DFT results

Formula & Symmetry & Case & experiment & Method & Remark & Result \\
\hline
ordered Sc$_{0.5}$Al$_{0.5}$N & #26 & - & - & r2SCANh & - & photon energy at which the absorption coefficient reaches 10 μm⁻¹ 4.202 eV; optical reflectivity at a wavelength of 589 nm 18.03 %; RI at 589 nm 2.476; k (589 nm) 0.000; RI at 193 nm 3.019; k (193 nm) 1.152 \\
BiCdHSr & #129 & - & - & hybrid DFT (HSE06) & - & photon energy at which the absorption coefficient reaches 10 μm⁻¹ 2.047 eV; optical reflectivity at a wavelength of 589 nm 40.97 %; k (589 nm) 0.537; RI at 193 nm 0.921; k (193 nm) 1.904 \\
Y2TaNbO8 & I-4 & 1 + 1 superlattice & - & mBEEF & - & photon energy at which the absorption coefficient reaches 10 μm⁻¹ 4.744 eV; optical reflectivity at a wavelength of 589 nm 13.73 %; RI at 589 nm 2.177; k (589 nm) 0.000; RI at 193 nm 2.322; k (193 nm) 0.732 \\
S$_2$SeTeZn$_4$ & #82 & - & - & DD-RSH-CAM & - & photon energy at which the absorption coefficient reaches 10 μm⁻¹ 4.064 eV; optical reflectivity at a wavelength of 589 nm 18.95 %; RI at 589 nm 2.542; k (589 nm) 0.000; RI at 193 nm 3.167; k (193 nm) 1.988 \\
F$_4$KLa & #123 & - & - & DFT (PBEsol) & - & photon energy at which the absorption coefficient reaches 10 μm⁻¹ 7.073 eV; optical reflectivity at a wavelength of 589 nm 5.062 %; RI at 589 nm 1.581; k (589 nm) 0.000; RI at 193 nm 1.822; k (193 nm) 0.000 \\
cubic CaTiO3 & Pm-3m & - & CaTiO3 (perovskite, Pnma): refractive index = 2.38 (at 589 nm, single value) & SOGGA & - & photon energy at which the absorption coefficient reaches 10 μm⁻¹ 2.697 eV; optical reflectivity at a wavelength of 589 nm 22.89 %; RI at 589 nm 2.834; k (589 nm) 0.001; RI at 193 nm 2.135; k (193 nm) 1.195 \\
LiNaS$_4$Sc$_2$ & #156 & 3/3 superlattice & - & mBJ & - & photon energy at which the absorption coefficient reaches 10 μm⁻¹ 3.182 eV; optical reflectivity at a wavelength of 589 nm 19.41 %; RI at 589 nm 2.575; k (589 nm) 0.000; RI at 193 nm 1.365; k (193 nm) 1.648 \\
Al$_2$BrClSSe & #6 & 1/1 superlattice & - & CAM-B3LYP & - & photon energy at which the absorption coefficient reaches 10 μm⁻¹ 8.254 eV; optical reflectivity at a wavelength of 589 nm 8.361 %; RI at 589 nm 1.814; k (589 nm) 0.000; RI at 193 nm 2.075; k (193 nm) 0.000 \\
S$_2$Y & #71 & - & - & DFT (PBEsol) & - & photon energy at which the absorption coefficient reaches 10 μm⁻¹ 2.889 eV; optical reflectivity at a wavelength of 589 nm 25.89 %; RI at 589 nm 3.058; k (589 nm) 0.194; RI at 193 nm 2.124; k (193 nm) 1.911 \\
ORb & #64 & - & - & DFT (PBEsol) & - & photon energy at which the absorption coefficient reaches 10 μm⁻¹ 3.158 eV; optical reflectivity at a wavelength of 589 nm 9.021 %; RI at 589 nm 1.859; k (589 nm) 0.005; RI at 193 nm 1.835; k (193 nm) 0.348 \\
Ga2S2Te & I41md & - & - & hybrid DFT (HSE06) & - & photon energy at which the absorption coefficient reaches 10 μm⁻¹ 3.412 eV; optical reflectivity at a wavelength of 589 nm 18.96 %; RI at 589 nm 2.542; k (589 nm) 0.000; RI at 193 nm 2.546; k (193 nm) 1.873 \\
ordered CdSe$_{0.25}$Te$_{0.75}$ & #160 & - & - & DFT (PBEsol) & - & photon energy at which the absorption coefficient reaches 10 μm⁻¹ 2.027 eV; optical reflectivity at a wavelength of 589 nm 30.26 %; RI at 589 nm 3.358; k (589 nm) 0.518; RI at 193 nm 1.407; k (193 nm) 2.257 \\
SrZnPF & P4/nmm & - & - & mBJ & - & photon energy at which the absorption coefficient reaches 10 μm⁻¹ 3.567 eV; optical reflectivity at a wavelength of 589 nm 20.11 %; RI at 589 nm 2.626; k (589 nm) 0.000; RI at 193 nm 0.908; k (193 nm) 2.311 \\
BCuHg$_2$Se$_4$ & #82 & - & - & hybrid DFT (HSE06) & - & photon energy at which the absorption coefficient reaches 10 μm⁻¹ 1.831 eV; optical reflectivity at a wavelength of 589 nm 32.59 %; RI at 589 nm 3.534; k (589 nm) 0.644; RI at 193 nm 2.173; k (193 nm) 1.840 \\
SnGeO4 & Cmmm & - & - & mBJ & - & photon energy at which the absorption coefficient reaches 10 μm⁻¹ 5.128 eV; optical reflectivity at a wavelength of 589 nm 8.839 %; RI at 589 nm 1.846; k (589 nm) 0.000; RI at 193 nm 2.032; k (193 nm) 0.254 \\
Sc2AlGaN4 & Pm & 1 + 1 superlattice & - & hybrid DFT (HSE06) & - & photon energy at which the absorption coefficient reaches 10 μm⁻¹ 4.835 eV; optical reflectivity at a wavelength of 589 nm 17.76 %; RI at 589 nm 2.457; k (589 nm) 0.000; RI at 193 nm 3.239; k (193 nm) 1.719 \\
GeMg$_2$O$_6$Sn & #38 & 2/2 superlattice & - & DFT (PBEsol) & - & photon energy at which the absorption coefficient reaches 10 μm⁻¹ 4.021 eV; optical reflectivity at a wavelength of 589 nm 13.33 %; RI at 589 nm 2.150; k (589 nm) 0.000; RI at 193 nm 2.362; k (193 nm) 0.492 \\
SSeY & #47 & 1/1 superlattice & - & WC & - & photon energy at which the absorption coefficient reaches 10 μm⁻¹ 2.718 eV; optical reflectivity at a wavelength of 589 nm 28.18 %; RI at 589 nm 3.244; k (589 nm) 0.235; RI at 193 nm 1.824; k (193 nm) 2.124 \\
MgO$_3$Sn & #63 & - & - & SCAN & - & photon energy at which the absorption coefficient reaches 10 μm⁻¹ 4.367 eV; optical reflectivity at a wavelength of 589 nm 10.89 %; RI at 589 nm 1.985; k (589 nm) 0.000; RI at 193 nm 2.124; k (193 nm) 0.462 \\
Mg3ZnSe2S2 & Pm & 2 + 2 superlattice & - & evGW@r2SCAN & - & photon energy at which the absorption coefficient reaches 10 μm⁻¹ 5.466 eV; optical reflectivity at a wavelength of 589 nm 11.89 %; RI at 589 nm 2.052; k (589 nm) 0.000; RI at 193 nm 2.790; k (193 nm) 0.572 \\
ordered La$_2$Se$_{1.5}$S$_{1.5}$ & #6 & 1/1 superlattice & - & TPSSh & - & photon energy at which the absorption coefficient reaches 10 μm⁻¹ 2.867 eV; optical reflectivity at a wavelength of 589 nm 26.12 %; RI at 589 nm 3.087; k (589 nm) 0.099; RI at 193 nm 2.141; k (193 nm) 2.125 \\
cubic AlLaO$_3$ & - & - & AlLaO3 (R-3c): refractive index = 2 (at 1240 nm, spectroscopic ellipsometry) & evGW0@r2SCAN & doubtful: the result may have an error that comes from the set-up or the analysis & photon energy at which the absorption coefficient reaches 10 μm⁻¹ 6.347 eV; RI at 193 nm 2.720; k (193 nm) 0.201 \\
NaNbO$_3$ & #99 & - & - & DD-RSH-CAM & - & photon energy at which the absorption coefficient reaches 10 μm⁻¹ 5.135 eV; optical reflectivity at a wavelength of 589 nm 11.76 %; RI at 589 nm 2.043; k (589 nm) 0.000; RI at 193 nm 3.030; k (193 nm) 0.700 \\
Cu$_2$MgS$_2$Se$_2$Sn & #16 & 2/2 superlattice & - & DFT (r2SCAN) & - & photon energy at which the absorption coefficient reaches 10 μm⁻¹ 1.351 eV; optical reflectivity at a wavelength of 589 nm 22.81 %; RI at 589 nm 2.639; k (589 nm) 0.658; RI at 193 nm 2.508; k (193 nm) 1.561 \\